Calculated properties

* NaCd2GaSe4 (I-4): PBEsol (remark: doubtful) average high-frequency dielectric constant 6.712, long-wavelength refractive index n∞ averaged over polarisation directions 2.591
* CeOsSi3 (I4mm): PBEsol formation energy from the elements -0.68 eV per atom
* SnInSeS (R3m): LDA (remark: doubtful: it includes the strain energy of another functional's geometry) formation energy from the elements -0.38 eV per atom
* Zr2Co2Ag (Immm), +1.5% biaxial strain in the (001) plane, other dimensions held: r2SCAN DOS within ~0.2 eV of EF 0.560 states/eV per atom, spin polarization near the Fermi level -3.09 %, largest local spin magnetic moment μ_spin 1.010 Bohr magnetons, E_strain 7.209 meV/atom, average in-plane stress (σxx + σyy)/2 (tensile > 0) 4.474 GPa
* K2ZnSiS4 (I-4): r2SCAN+D3(BJ)-ATM (remark: doubtful: it includes the strain energy of another functional's geometry) formation energy from the elements -1.25 eV per atom
* LaTaN2O (Ima2): SevenNet-0 (machine-learned potential) (remark: doubtful) GH 75.57 GPa, Young's modulus E in the Hill approximation 200.7 GPa, Poisson's ratio νH in the Hill approximation 0.328, aggregate compressional wave velocity VP 5.718 km/s, polycrystalline shear wave velocity 2.894 km/s, elastic Debye temperature θD 406.7 K
* Sc3TiAu4 (P4/mmm), on the lattice of Sc3TiIr4: HSE06 DOS within ~0.2 eV of EF 0.605 states/eV per atom
* Ba4ZnCuO6 (C2/m): HSE06 (remark: doubtful) hole conductivity effective mass (directional harmonic mean) 1.755 m0
* Ti4C3 (R3m): HSE12 DOS within ~0.2 eV of EF 0.515 states/eV per atom
* InNbO4 (Pnc2), +2.4% biaxial strain in the (001) plane, other dimensions held: PBEsol lowest optical-branch frequency at the BZ center (negative for an imaginary mode) 113.3 cm⁻¹, average high-frequency dielectric constant 5.430, long-wavelength refractive index n∞ averaged over polarisation directions 2.330
* LaPdZnSi2 (I-4m2): HSE06 elastic tensor component C33 196.5 GPa, elastic tensor component C44 90.45 GPa, Poisson's ratio νH in the Hill approximation 0.247, aggregate compressional wave velocity VP 5.499 km/s, polycrystalline shear wave velocity 3.189 km/s, elastic Debye temperature θD 400.7 K
* Ag5BiF8 (C2/m): r2SCAN elastic Debye temperature θD 127.6 K
* Cd3Mg3S2Se4 (P-3m1): ωB97X volume per atom 21.1 Å³/atom
* AgPbP (R3m): PET-OMat-S+D3(BJ) (machine-learned potential) bulk elastic modulus 38 GPa
* tetragonal YOF (P4/nmm): B3LYP theoretical minimum vertical band gap 7.114 eV [expt.: YOF (R-3m): band gap = 7.2 eV (powder)]
* TiP2O6F2 (P-3m1), +0.75% biaxial strain in the (0001) plane: r2SCAN+D3(BJ) E_strain 1.142 meV/atom, average in-plane stress (σxx + σyy)/2 (tensile > 0) 1.927 GPa
* Hf2NiGa3 (R-3m): PBEsol volume per atom 15.5 Å³/atom
* PbBi2S4 (R-3m), on the lattice of CaBi2S4: r2SCAN+rVV10 lowest optical-branch frequency at the BZ center (negative for an imaginary mode) 33.68 cm⁻¹
* Cd4HgSeTe4 (Imm2): HSE06 formation energy from the elements -0.55 eV per atom
* RhTe5 (Cmmm), at 1.5 GPa: r2SCAN+rVV10 DOS within ~0.2 eV of EF 0.440 states/eV per atom
* Pt5Au (P4/mmm), at 10 GPa: r2SCAN (remark: without LO-TO splitting) ω_max(Γ) 202 cm⁻¹
* CaGeSe2 (Pm): GW (G0W0 from HSE06) theoretical band gap Eg 1.16 eV
* ordered In0.625Al0.375As (R3m): r2SCAN formation energy from the elements -0.46 eV per atom
* TiRuRh2 (P4/mmm), on the lattice of TiRuNi2: PBEsol theoretical band gap Eg 0.00 eV